{"formula": "trigonal Co2Pd", "sg": "P-3m1", "xc": "DFT-r2SCAN", "remark": "without LO-TO splitting", "highest phonon wavenumber at q = 0 (without LO–TO splitting) [cm⁻¹]": 287}
{"formula": "rhombohedral CdSnS2", "sg": "R3m", "case": "+0.75% axial strain in the [1-100] direction", "xc": "PBE+D3(BJ)", "hole effective mass m_h* harmonically averaged over directions [mₑ]": 0.438, "total energy per atom referenced to zero strain [meV/atom]": 0.121, "uniaxial stress (tension positive) [GPa]": 0.238}
{"formula": "hexagonal Mg5Co9P7", "sg": "P-6", "case": "+2% axial strain in the [0001] direction", "xc": "DFT-PBEsol", "volume per atom [Å³ per atom]": 12}
{"formula": "tetragonal TiTaNb2N4", "sg": "P4/mmm", "case": "at p = 1.5 GPa", "xc": "DFT-PBEsol", "relative volume variation [%]": -0.448}
{"formula": "MnFe3Ni3Co", "sg": "Pmm2", "case": "at 6 GPa", "xc": "DFT-PBEsol", "calculated electronic band gap [eV]": 0.0}
{"formula": "tetragonal CaTl2Si2", "sg": "P4mm", "xc": "PET-OMat-S (machine-learned potential)", "ΔE_f [eV per atom]": 0.3}
{"formula": "rhombohedral ordered Ge0.25Si0.75", "sg": "R3", "xc": "HSE06@PBE", "calculated electronic band gap [eV]": 0.9}
{"formula": "rhombohedral ordered In0.5Ga0.25Al0.25Sb", "sg": "R3m", "case": "-1% axial strain in the [11-20] direction", "xc": "DFT (LDA)", "volume per atom [Å³ per atom]": 31}
{"formula": "c-hafnium dioxide", "xc": "revPBE", "ΔE_f [eV per atom]": -3.3, "experiment": "HfO2 (phase not stated): formation enthalpy -271.1 kcal/mol (298 K)"}
{"formula": "KMgNdHg", "sg": "F-43m", "xc": "MS2", "net magnetization [μB per atom]": 1.1}
{"formula": "monoclinic ordered MoS1.5Se0.5", "sg": "Pm", "xc": "vdW-DF2", "calculated electronic band gap [eV]": 0.7, "experiment": "MoS1.5Se0.5 (alloy, P63/mmc): optical gap 1.79 eV (1 layer, photoluminescence)"}
{"formula": "bismuth trichloride (BiCl3)", "case": "2D form", "xc": "DFT-r2SCAN", "ionization potential (IP) [eV]": 8.0}
{"formula": "Li3AuH4O4", "sg": "Cm", "xc": "DFT-PBEsol", "volume per atom [Å³ per atom]": 9}
{"formula": "ScGaO3", "sg": "Pm-3m", "xc": "DFT-PBEsol", "density [g/cm^3]": 4.168, "average nearest-neighbor distance ⟨d_NN⟩ [angstrom]": 2.175, "cell parameter a [angstrom]": 4.017, "average Ga-site bond length (12 nearest neighbors) [angstrom]": 2.840}
{"formula": "RbK2VO4", "sg": "P-1", "xc": "DFT-r2SCAN", "net magnetization [μB per atom]": 0.0}
{"formula": "rhombohedral AgLi5AlSn", "sg": "R3m", "xc": "DFT-PBEsol", "cell parameter a [angstrom]": 4.549, "lattice parameter c [angstrom]": 22.25, "density [g/cm^3]": 3.601, "average nearest-neighbor distance ⟨d_NN⟩ [angstrom]": 2.723, "shortest Al–X distance (X in the first shell) [angstrom]": 2.629, "distance from Al to its farthest first-shell neighbor [angstrom]": 2.818}
{"formula": "CuPt-ordered GaAlAs2", "sg": "R3m", "case": "-2.25% uniaxial strain along [0001]", "xc": "DFT-PBE", "remark": "without LO-TO splitting", "highest phonon wavenumber at q = 0 (without LO–TO splitting) [cm⁻¹]": 363}
{"formula": "orthorhombic RuIr2NbO8", "sg": "Cmmm", "xc": "MACE-MPA-0 (machine-learned potential)", "minimum optical phonon frequency ω_min at the Γ point (imaginary modes negative) [cm⁻¹]": 47.05}
{"formula": "rhombohedral ordered Cd0.25Zn0.75S0.25Se0.75", "sg": "R3m", "xc": "SevenNet-l3i5 (machine-learned potential)", "remark": "without LO-TO splitting", "highest phonon wavenumber at q = 0 (without LO–TO splitting) [cm⁻¹]": 262}
{"formula": "trigonal ordered GaP0.5As0.5", "sg": "P3m1", "xc": "DFT (LDA)", "calculated direct band gap [eV]": 0.872, "experiment": "GaP0.5As0.5 (alloy, F-43m): smallest direct gap 2.04 eV (polycrystal, 1e+17 carriers per cm³, 300 K, electroreflectance)"}
{"formula": "trigonal AlBNP", "sg": "P3m1", "case": "(0001) biaxial strain, ε = +1%", "xc": "GW (G0W0@PBE)", "calculated direct band gap [eV]": 2.217}
{"formula": "orthorhombic ordered In0.75Ga0.25", "sg": "Cmmm", "xc": "DFT-PBE", "remark": "doubtful", "⟨v_F⟩ [10⁵ m/s]": 11.52}
{"formula": "Ge4WSiO8", "sg": "P2/m", "xc": "DFT-PBE", "remark": "doubtful: it includes the strain energy of another functional's geometry", "ΔE_f [eV per atom]": -1.5}
{"formula": "rock-salt SrS", "sg": "Fm-3m", "case": "+3% uniaxial strain along [001]", "xc": "LAK", "remark": "doubtful", "electron band mass [mₑ]": 0.44}
{"formula": "triclinic sodium orthostannate (Na4SnO4)", "sg": "P-1", "case": "-4.5% axial strain in the [001] direction", "xc": "DFT-PBEsol", "volume per atom [Å³ per atom]": 15, "experiment": "unstrained Na4SnO4 (P-1): volume 15.05 Å³/atom (293 K, diffraction)"}
{"formula": "rhombohedral NaAsNF", "sg": "R3m", "xc": "DFT-PBEsol", "electron band mass [mₑ]": 0.59}
{"formula": "LiOsO3", "sg": "R-3c", "case": "-0.75% biaxial strain in the (0001) plane", "xc": "DFT-PBEsol", "N(E) within ~0.2 eV of E_F [states/eV per atom]": 0.555, "total energy per atom referenced to zero strain [meV/atom]": 1.044, "avg. in-plane stress (+ = tension) [GPa]": -2.253}
{"formula": "orthorhombic PdNiSi2", "sg": "Pmm2", "xc": "SevenNet-0 (machine-learned potential)", "remark": "doubtful: it relaxed to a cell whose proportions differ from the given one's by over 8%", "ΔE_f [eV per atom]": -0.4}
{"formula": "orthorhombic CsLuSn2O6", "sg": "Amm2", "case": "at p = 1.5 GPa", "xc": "B3LYP", "calculated electronic band gap [eV]": 3.0}
{"formula": "monoclinic TaNbO5", "sg": "P2/m", "xc": "PBE0@PBE", "calculated electronic band gap [eV]": 4.6}
{"formula": "orthorhombic SnPbS2", "sg": "Imma", "xc": "MACE-MPA-0 (machine-learned potential)", "volume per atom [Å³ per atom]": 26}
{"formula": "monoclinic ordered Ta0.4Nb0.6N", "sg": "Cm", "case": "(001) biaxial strain, ε = -2%", "xc": "DFT-PBE", "distance from Nb to its farthest first-shell neighbor [angstrom]": 2.265, "perpendicular strain ε_⊥ along the (001) normal [%]": 1.272}